DFT results

Crystal  Space group  System  Method  Remark  Result  expt.
B2NP  Pmc21, #26  +3.6% biaxial strain in the (001) plane  DFT (r2SCAN)  without LO-TO splitting  highest phonon wavenumber at q = 0 (without LO–TO splitting) 894 cm⁻¹  -
CsKWO2F4  Cm, #8  +1.5% biaxial strain in the (001) plane  DFT-PBEsol  -  calculated direct band gap 2.940 eV  -
Hf2TiMnAl3  P6mm  -  PBEsol+DMFT  -  largest local d moment surviving at long times in the paramagnet 2.021 μB; largest instantaneous d-shell moment m_inst 2.769 μB  -
Ba2ScSbO6  Fm-3m  -  GW (G0W0 from r²SCAN)  -  calculated direct band gap 5.923 eV  band gap = 4.2 eV (powder, diffuse reflectance)
Nb2Mo3  R-3m  -  hybrid DFT (HSE06)  -  calculated band-gap energy 0.00 eV  -
Pb7S5SeTe  R3m, #160  -  DFT-PBEsol  -  E_f -0.52 eV/atom  -
w-AlN  -  +1.5% shear strain between [1-100] and [11-20]  hybrid DFT (HSE06)  -  calculated band-gap energy 5.62 eV  unstrained AlN (2H wurtzite, P63mc): band gap = 6.3 eV (direct)
Rb3KS2  P-4m2, #115  -  PET-OMat-S (machine-learned potential)  -  B0 16 GPa  -
AgCuAl2  Pmmm, #47  -  GAM  -  volume 15.3 Å³/atom  -
YScIn2N4  P4/mmm  -  rSCAN  -  volume 12.9 Å³/atom  -
antiperovskite Mg3NBi  -  -  PET-MAD-S 1.6 (machine-learned potential)  without LO-TO splitting  highest phonon wavenumber at q = 0 (without LO–TO splitting) 398 cm⁻¹  -
CdZnSeTe  Pmm2  +3% biaxial strain in the (001) plane  DFT (LDA)  -  calculated band-gap energy 0.35 eV  -
TaNi2Si2  I4/mmm, #139  on the lattice of HfNi2Si2  WC  -  D(E) averaged from about 0.2 eV below to about 0.2 eV above EF 0.465 states/eV per atom  -
NbRh2Al3  P4/mmm  +1% biaxial strain in the (001) plane  DFT-PBEsol  -  lowest optical phonon frequency at Γ (imaginary shown as negative) 113.7 cm⁻¹  -
B2 TiAl  Pm-3m  -  DFT-PBEsol  without LO-TO splitting  highest phonon wavenumber at q = 0 (without LO–TO splitting) 323 cm⁻¹  -
NiAgAl2  Fm-3m  -  rSCAN  -  D(E) averaged from about 0.2 eV below to about 0.2 eV above EF 0.225 states/eV per atom; avg. Fermi velocity vF 11.01 10⁵ m/s  -
MoNb4CN4  P3m1, #156  -  DFT-PBEsol  -  electrical resistivity at 300 K 37.0 μΩ·cm  -
kesterite Cu2CdGeS4  -  -  DFT-PBEsol  -  lowest optical phonon frequency at Γ (imaginary shown as negative) 67.40 cm⁻¹  -
Ti2InC  P63/mmc, #194  +3.6% biaxial strain in the (10-10) plane, other dimensions held  rev-vdW-DF2  -  calculated band-gap energy 0.00 eV  unstrained Ti2InC (P63/mmc): band gap = 0 eV (a metal, no gap)
Ca2Cu2Sn  Cmmm  -  HISS  -  volume 23.0 Å³/atom  -
Li2RaPbSe4  I-42m, #121  on the lattice of Li2RaGeSe4  hybrid DFT (HSE06)  -  calculated direct band gap 1.635 eV  -
Sc2GaAlN4  I-4, #82  +2.4% biaxial strain in the (001) plane  DFT-PBEsol  -  calculated band-gap energy 2.76 eV  -
TaVCo6  Cmmm, #65  -  SevenNet-0 (machine-learned potential)  -  volume 11.5 Å³/atom  -
BeZn3S4  I-42m, #121  -  mBJ  -  electron band mass 0.30 mₑ  -